DFT results

formula  symmetry  theory  atomic volume [Å3/atom]  expt.
3C-aluminum nitride  -  DFT (r2SCAN)  10  AlN (P63mc): volume = 10.43 Å³/atom (diffraction)
LaMg4Ni2  I4/mmm  DFT (r2SCAN)  19  -
Sc4Pd7Ge6  Im-3m  DFT (r2SCAN)  17  -
Cu2MoO4  Fddd  r²SCAN+U+rVV10  16  -
Sr3Hf2O7  Ccce  DFT (r2SCAN)  15  -
aluminum arsenate  I41md  DFT (r2SCAN)  9  AlAsO4 (P3121): volume = 13.66 Å³/atom (diffraction)
PrSn2  Cmmm  r²SCAN+rVV10  28  -
YBi3O6  R-3  DFT (r2SCAN)  17  -
La8CdSn5  I-4  r²SCAN+rVV10  33  -
Li4CdO3  R-3m  DFT (r2SCAN)  9  -
Na4OCl2  I4/mmm  DFT (r2SCAN)  20  -
NaGd4S5  I4/m  DFT (r2SCAN)  22  -
SrLa2Al2O7  Cmmm  hybrid DFT (HSE06)  12  -
Li2HgSnSe4  I-42m  r²SCAN+rVV10  26  -
RhPt5  C2/m  DFT (r2SCAN)  15  -
LiCuIn2S4  I-4  DFT (r2SCAN)  22  -